Simulation summary

DFT (LDA) gives Ca2MgPd2 (Immm, no. 71) a density of states N(E) averaged over approximately EF ± 0.2 eV of 0.406 states/eV per atom.
DFT (LDA) predicts that Ir3Si (P4/mmm, no. 123) has a mean atomic volume of 13.3 Å3/atom.
SevenNet-0 (machine-learned potential) predicts that CdNbPd2 (P4/mmm) has a C44 of 49.01 GPa, an isotropic Poisson ratio (VRH) of 0.416, a vL (polycrystal) of 4.127 km s⁻¹, a polycrystalline transverse sound velocity of 1.567 km s⁻¹ and a Debye temperature from elastic constants of 205.1 K.
r2SCAN-L gives GaBNP (P3m1, no. 156) a mean atomic volume of 12.2 Å3/atom.
PET-OMAD-S (machine-learned potential) gives GeSSe (I212121, no. 24) a B0 of 19 GPa.
DFT-PBEsol predicts that Mo2Ru3Al (Cmmm, no. 65) (in the Nb2Ru3Al lattice) has a density of states N(E) averaged over approximately EF ± 0.2 eV of 0.924 states/eV per atom, a Drude ħω_p (rms average over x, y and z) of 4.889 eV and a direction-averaged ρλ of 8.381 10⁻¹⁶ Ω m².
MACE-MPA-0 (machine-learned potential) predicts that Hf2S (P63/mmc, no. 194) ((10-10)-plane biaxial strain: +2.4%, cell clamped out of plane) (remark: without LO-TO splitting) has a top zone-centre optical mode of 258 cm⁻¹.
DFT-PBEsol gives HfRhCuSi2 (I-4m2, no. 119) a B0 of 186 GPa.
r2SCAN+D3(BJ) predicts that Hf3Se4Te2 (P-3m1, no. 164) has a cell parameter a of 3.821 angstrom, a lattice constant c of 19.25 angstrom, a ρ of 7.546 g/cm^3 and a mean nearest-neighbor separation of 2.714 angstrom.
SevenNet-0 (machine-learned potential) predicts that LiCu3 (Pm-3m) (+3.6% shear strain between [110] and [001]) has a lowest zone-centre optic mode frequency (negative when imaginary) of 163.7 cm⁻¹.
OFR2 predicts that GaSnSb (P-3m1, no. 164) (+3% strain along [1-100], no Poisson relaxation) has a density of states N(E) averaged over approximately EF ± 0.2 eV of 0.033 states/eV per atom, an energy relative to the unstrained structure of 6.654 meV per atom and a stress along the uniaxial loading direction (positive for tension) of 2.358 GPa.
evGW0@r2SCAN gives MgHg2Zn3S6 (P3m1, no. 156) (at p = 0.5 GPa) a computed Eg of 1.96 eV.
MACE-MPA-0 (machine-learned potential) predicts that K2TeO3 (Cc) has a mean atomic volume of 20.8 Å3/atom. In the lab, K2TeO3 (P-3) shows a volume of 20.11 Å³/atom (diffraction).
DFT-r2SCAN predicts that VZr2TiN4 (Cmmm) (remark: doubtful) has a mean atomic volume of 11.0 Å3/atom.
BEEF-vdW predicts that ordered Mg0.5Hg0.25Zn0.25Se (P-4m2, no. 115) has a C13 of 37.31 GPa, a C33 of 56.83 GPa, a C44 of 21.93 GPa, an isotropic Poisson ratio (VRH) of 0.335, a vL (polycrystal) of 3.713 km s⁻¹ and a polycrystalline transverse sound velocity of 1.850 km s⁻¹.
PET-MAD-S 1.6 (machine-learned potential) predicts that TlAlPAs (P-4m2, no. 115) has a formation energy of -0.25 eV per atom.
DFT-PBEsol gives AgZn3InSe5 (P1, no. 1) (in the AgZn3InS5 lattice) (remark: without LO-TO splitting) a top zone-centre optical mode of 295 cm⁻¹.
DFT-PBEsol predicts that Al2B3N4Sb (Imm2, no. 44) (remark: without LO-TO splitting) has a top zone-centre optical mode of 962 cm⁻¹.
rVV10 gives HfZr2S2Se4 (P3m1, no. 156) ((0001)-plane biaxial strain: +1.5%, cell clamped out of plane) (remark: without LO-TO splitting) a top zone-centre optical mode of 292 cm⁻¹.
SevenNet-0 (machine-learned potential) gives YZr2N3 (I4/mmm, no. 139) (biaxial ε∥ = -0.5%, (001) plane) an energy relative to the unstrained structure of 0.990 meV per atom and an average of the two in-plane principal stresses (tension taken as positive) of -2.446 GPa.
DFT-PBEsol gives PdPtAgAl (I4/mmm) a C33 of 218.2 GPa, a C44 of 80.47 GPa, an isotropic Poisson ratio (VRH) of 0.338, a vL (polycrystal) of 4.587 km s⁻¹, a polycrystalline transverse sound velocity of 2.269 km s⁻¹ and a Debye temperature from elastic constants of 308.6 K.
SCAN predicts that HfTaSi2 (P4/mmm) (on the lattice of HfTaAl2) (remark: doubtful) has an average vF of 5.373 10⁵ m/s.
DFT-PBEsol predicts that cubic double perovskite Sr2AlTaO6 (uniaxially strained by +2.4% along [001]) has an energy relative to the unstrained structure of 4.845 meV per atom and a stress along the uniaxial loading direction (positive for tension) of 5.480 GPa.
HSE12s predicts that NaHgSbO4 (I-4) (remark: doubtful: it relaxed to a cell whose proportions differ from the given one's by over 8%) has a computed Eg of 3.11 eV.